## Ta-Ag-Ga compound TaAgGa [P4/nmm, No. 129]
DFT (PBEsol) results
remark: without LO-TO splitting
ω_max(Γ): 183 cm^-1

## Ti2Pt2Ni2InAl [P-4m2], -1% uniaxial strain along [001]
r2SCAN meta-GGA results
lattice parameter a: 4.263 Å
cell length c: 6.448 Å
calculated density: 10.56 g/cm^3
mean nearest-neighbour (NN) spacing: 2.623 Å
shortest Al–X distance (X in the first shell): 2.572 Å
longest Al–neighbour distance in the first coordination sphere: 2.594 Å

## yttrium palladium silver germanide YPdAgGe2 [I-4m2, No. 119]
HSE06 hybrid DFT results
DOS near E_F (about ±0.2 eV): 0.264 states/eV per atom
Hill shear modulus: 42.91 GPa
Hill-averaged Young's modulus: 113.8 GPa
second-order elastic constant C11: 153.9 GPa
second-order elastic constant C12: 72.99 GPa
second-order elastic constant C13: 89.12 GPa

## rubidium lutetium sulfide RbLuS2 [P6_3/mmc, No. 194]
PET-OMat-S (machine-learned potential) results
volume per atom: 26 Å³/atom
expt.: RbLuS2 (R-3m): volume 26.25 Å³/atom (293 K, diffraction)

## ordered CdS0.2Se0.8 [R3m, No. 160]
HSE06 hybrid DFT results
lowest zone-centre optic mode frequency (negative when imaginary): 26.05 cm^-1

## ordered Sn0.4Si0.6 [Cm, No. 8], lattice fixed to that of Ge2Si3
DFT (PBEsol) results
lowest zone-centre optic mode frequency (negative when imaginary): -38.69 cm^-1

## AsHSr [P2_1/m, No. 11]
HSE06 hybrid DFT results
lattice parameter a: 4.375 Å
cell length b: 4.787 Å
cell length c: 6.474 Å
calculated density: 4.042 g/cm^3
mean nearest-neighbour (NN) spacing: 1.942 Å
β (conventional cell): 97.58 degrees

## Li2PtO3 [C2/m], +2.25% uniaxial strain along [100], other dimensions held
r2SCAN meta-GGA results
static relative permittivity: 23

## ordered Mg0.25Cd0.25Hg0.5Se [P3m1, No. 156]
r2SCAN+SOC results
volume per atom: 28 Å³/atom

## Sc-Ag-Ga compound ScAg2Ga2 [I4/mmm, No. 139]
mBEEF results
remark: doubtful: it relaxed to a cell whose proportions differ from the given one's by over 8%
DOS near E_F (about ±0.2 eV): 0.578 states/eV per atom

## rubidium lithium zinc selenide RbLiZnSe2 [I-4m2, No. 119]
r2SCAN meta-GGA results
static relative permittivity: 9

## Ga2Mg2S2Se3 [P-3m1, No. 164]
HSE06+D3 results
volume per atom: 22 Å³/atom